r2SCAN gives Bi2Ru2O7 [Fd-3m] an a-axis length of 10.29 Å, a density ρ of 8.913 g/cm³, a mean nearest-neighbour (NN) spacing of 2.056 Å, a shortest Ru–neighbor distance in the first coordination shell of 1.991 Å and a d_max from Ru to its first coordination shell of 1.991 Å. Experimentally, it has a = 10.293 Å (pyrochlore, powder, diffraction).
PBEsol predicts that Mo2WN3 [C2/m, monoclinic] (biaxial ε∥ = +2%, (001) plane) has an a-axis length of 15.02 Å, a unit-cell edge length b of 2.885 Å, a length of lattice vector c of 5.614 Å, a density ρ of 11.41 g/cm³, a mean nearest-neighbour (NN) spacing of 2.169 Å and a shortest W–neighbor distance in the first coordination shell of 2.161 Å.
PBE+D3(BJ) predicts that ordered GaSe0.875S0.125 [P3m1, trigonal] (at a pressure of 0.5 GPa) has an a-axis length of 3.749 Å, a length of lattice vector c of 31.28 Å, a density ρ of 4.985 g/cm³, a mean nearest-neighbour (NN) spacing of 2.450 Å, a shortest Ga–neighbor distance in the first coordination shell of 2.395 Å and a d_max from Ga to its first coordination shell of 2.473 Å.
r2SCAN predicts that MoW2C3 [P-6m2, hexagonal] has an a-axis length of 2.916 Å, a length of lattice vector c of 8.502 Å, a density ρ of 13.25 g/cm³, a mean nearest-neighbour (NN) spacing of 2.200 Å, a shortest Mo–neighbor distance in the first coordination shell of 2.199 Å and a d_max from Mo to its first coordination shell of 2.199 Å.
PBE+D3(BJ) gives SnGeGaSb3Te8 [Pm] (-2.4% uniaxial strain along [010]) an a-axis length of 7.301 Å, a unit-cell edge length b of 4.062 Å, a length of lattice vector c of 13.74 Å, a density ρ of 6.809 g/cm³, a mean nearest-neighbour (NN) spacing of 2.910 Å and a shortest Sn–neighbor distance in the first coordination shell of 2.999 Å.
PBEsol predicts that epsilon-SnAg3 [Pmmn, orthorhombic] has an a-axis length of 4.786 Å, a unit-cell edge length b of 5.920 Å, a length of lattice vector c of 5.127 Å, a density ρ of 10.11 g/cm³, a mean nearest-neighbour (NN) spacing of 2.917 Å and a shortest Sn–neighbor distance in the first coordination shell of 2.942 Å. In the lab, it shows a = 2.99, c = 4.81 Å (on the paper's own axes) and a density of 9.83 g/cm³ (aged filings).
PBEsol gives corundum V2O3 [R-3c, rhombohedral] (biaxial ε∥ = +0.75%, (0001) plane) an a-axis length of 4.816 Å, a length of lattice vector c of 14.14 Å, a density ρ of 5.256 g/cm³, a mean nearest-neighbour (NN) spacing of 1.953 Å, a shortest O–neighbor distance in the first coordination shell of 1.953 Å and a d_max from O to its first coordination shell of 2.019 Å. Measurements on unstrained V2O3 (R-3c) find a density of 4.87 g/cm³ (293 K). Measurements on unstrained V2O3 (corundum, R-3c) find a = 4.952, c = 14.005 Å (298 K).
PBE predicts that wurtzite GaN [P63mc] (+2% uniaxial strain along [1-100]) has an a-axis length of 3.263 Å, a length of lattice vector c of 5.228 Å, a density ρ of 5.845 g/cm³, a mean nearest-neighbour (NN) spacing of 1.974 Å, a shortest N–neighbor distance in the first coordination shell of 1.974 Å and a d_max from N to its first coordination shell of 1.984 Å. Experimentally, unstrained GaN (P63mc) has a = 3.18, c = 5.17 Å. Experimentally, unstrained GaN (hexagonal, P63mc) has a density of 6.1 g/cm³ (293 K).
PBEsol predicts that WSnNa6O8 [P2, monoclinic] (biaxial ε∥ = +2.4%, (001) plane) has an a-axis length of 5.582 Å, a unit-cell edge length b of 6.759 Å, a length of lattice vector c of 5.758 Å, a density ρ of 4.626 g/cm³, a mean nearest-neighbour (NN) spacing of 2.100 Å and a shortest O–neighbor distance in the first coordination shell of 1.845 Å.
PBE gives a freestanding sheet of BiSb3Se2Te4 an a-axis length of 4.255 Å, a unit-cell edge length b of 7.382 Å, a mean nearest-neighbour (NN) spacing of 3.002 Å, a separation of the outermost nuclei along the surface normal of 7.169 Å, a shortest Se–neighbor distance in the first coordination shell of 3.024 Å and a d_max from Se to its first coordination shell of 3.114 Å.
PBE gives Mg13Tm2Ni4Pb4 [I-42m] an a-axis length of 10.02 Å and a length of lattice vector c of 10.04 Å.
PBE+U gives VTlO2F2 [P21, monoclinic] an a-axis length of 7.162 Å, a unit-cell edge length b of 3.646 Å, a length of lattice vector c of 8.136 Å and a ∠(a, c) of the conventional cell of 105.8 °.